Computed values

[PET-OMat-S (machine-learned potential)] NaInS2 in R3m: second-order elastic constant C44 = 9.30 GPa, Poisson's ratio from the Hill-averaged bulk and shear moduli = 0.316, polycrystalline longitudinal elastic wave velocity v_l = 4.335 km/s, v_t (polycrystal) = 2.247 km/s, Debye characteristic temperature from elastic data = 267.5 K
[GGA-PBEsol] Ag2Zn2TeO6 in C2/m, at 4 GPa: longest Ag–X distance (X = first-shell neighbor) = 2.090 Å, (V − V_0)/V_0 = -6.162 %
[HSE] Y4In3GaSe2 in Pm: average DOS within approximately ±0.4 eV of the Fermi level = 0.197 states/eV per atom, mixing energy relative to Y2Ga2Se and Y2In2Se in the R-3m structure = 9.150 meV/atom
[MACE-MPA-0 (machine-learned potential)] CrMn2Ru in Fm-3m: formation energy = 0.03 eV per atom
[DFT-LDA] SrPbO3 in R-3: mean atomic volume = 15.6 Å3/atom; vs experimental value: SrPbO3 (Pnma): volume 14.54 Å³/atom (diffraction)
[DFT-LDA] Y2Ga in I4/mcm (remark: doubtful: it includes the strain energy of another functional's geometry): formation energy = -0.40 eV per atom
[optB88-vdW] BaPdSnSi2 in I4mm: formation energy = -0.40 eV per atom
[WC] RbNaHgF6 in P312 (remark: doubtful: a missing or small moment may come from starting with too little spin, or none): average DOS within approximately ±0.2 eV of the Fermi level = 1.225 states/eV per atom
[GGA-PBEsol] CdZnSSe in P3m1, -2.4% biaxial strain in the (0001) plane, other dimensions held: theoretical lowest direct bandgap = 1.159 eV; vs experimental value: Cd0.5Zn0.5S0.5Se0.5 (wurtzite, P63mc): band gap 2.43 eV (film, 300 K, optical transmission)
[BEEF-vdW] AgHg2GaTe4 in I-42m, +2.4% biaxial strain in the (001) plane: strain energy per atom = 3.841 meV/atom, mean in-plane normal stress in the tension-positive convention = 0.725 GPa
[r2SCAN+D3(BJ)] ZnN2F2 in C2/m, at 2 GPa: mean atomic volume = 12.8 Å3/atom
[GGA-PBEsol] Ba4P2IBr in P2/m: formation energy = -1.58 eV per atom
[PET-OMAD-S (machine-learned potential)] CsBr in P63/mmc, started as P63/mmc (remark: without LO-TO splitting): top zone-centre optical mode = 89 cm-1; vs experimental value: CsBr (Pm-3m): highest zone-centre phonon 76.39 cm⁻¹ (measured phonon dispersion)
[rVV10] In4Se3S in R3m, +2% biaxial strain in the (0001) plane, other dimensions held: strain energy per atom = 5.982 meV/atom, mean in-plane normal stress in the tension-positive convention = 1.543 GPa
[GGA-PBEsol] Ga3GeCN3 in Pm, on the lattice of Ga3SiCN3: lowest zone-centre optic mode frequency (negative when imaginary) = 134.5 cm-1, average high-frequency dielectric constant = 6.185, long-wavelength index of refraction (isotropic average) = 2.487
[HSE] Sr4GeTeI2 in P2/m, -1.5% uniaxial strain along [100]: theoretical lowest direct bandgap = 0.737 eV, strain energy per atom = 1.044 meV/atom, σ_uniaxial (tensile > 0) = -0.570 GPa
[GGA-PBEsol] Hf2CrIn in P4/mmm: theoretical band gap = 0.00 eV
[r²SCAN] Rb5NaH6 in P-62m: direction-averaged hole mass m_h (harmonic mean) = 2.432 m0, highest Γ-point phonon frequency of the simulation cell = 826.7 cm-1, mixing energy relative to NaH and RbH in the P63/mmc structure = 29.79 meV/atom
[r2SCAN+D3(BJ)] Sr4Ca2P3At3 in C2/m: direction-averaged hole mass m_h (harmonic mean) = 0.707 m0
[TASK] In4AlSb3As2 in Imm2: direction-averaged hole mass m_h (harmonic mean) = 0.106 m0
[TPSS] Pd2InAl in P4/mmm: average DOS within approximately ±0.2 eV of the Fermi level = 0.326 states/eV per atom, ⟨v_F⟩ = 8.738 10⁵ m/s
[GGA-PBEsol] Sn3Pb2Si3 in P3m1: Voigt–Reuss–Hill shear modulus = 25.04 GPa, VRH-averaged elastic modulus E = 63.99 GPa, second-order elastic constant C11 = 82.70 GPa, second-order elastic constant C12 = 33.62 GPa, second-order elastic constant C13 = 24.76 GPa, second-order elastic constant C33 = 99.92 GPa
[optPBE-vdW] In3Ga in Pm-3m: mean atomic volume = 26.3 Å3/atom
[PET-OMat-S (machine-learned potential)] Li2Sr2PSb in P-6m2: bulk elastic modulus = 37 GPa
[GGA-PBEsol] ZnInGaTe4 in I-4: formation energy = -0.33 eV per atom
[DFT-LDA] Al5As4Sb in R3m: theoretical band gap = 0.69 eV
[GGA-PBEsol] CaCo2P2 in I4/mmm: total magnetic moment per atom = 0.21 Bohr magnetons per atom
[PBEsol+D3(BJ)] InGa2AlSb4 in I-4 (remark: doubtful: the gap is so narrow that the bands may be inverted): electron effective mass m* = 0.02 m0
[r²SCAN] FeCoSn2Si2 in C2: mean atomic volume = 15.0 Å3/atom
[vdW-DF2] TiPdP in P-62m: average DOS within approximately ±0.2 eV of the Fermi level = 0.975 states/eV per atom
[r²SCAN] zinc-blende GaAs in F-43m, +2.25% shear strain between [110] and [001]: mean nearest-neighbour distance = 2.442 Å, minimum first-shell coordination distance d_min of As = 2.442 Å, longest As–X distance (X = first-shell neighbor) = 2.467 Å
[GGA-PBEsol] Ba2TlInSb2 in Cm (remark: doubtful): static dielectric constant κ = 19.0